How well do first-principles methods describe P3N3Br3F3 (Cmc21)?

Volume
- lab: 21.12 Å³/atom (diffraction)
- calculated, r2SCAN+D4: 20.13 Å³/atom
- calculated, r2SCAN+rVV10: 19.69 Å³/atom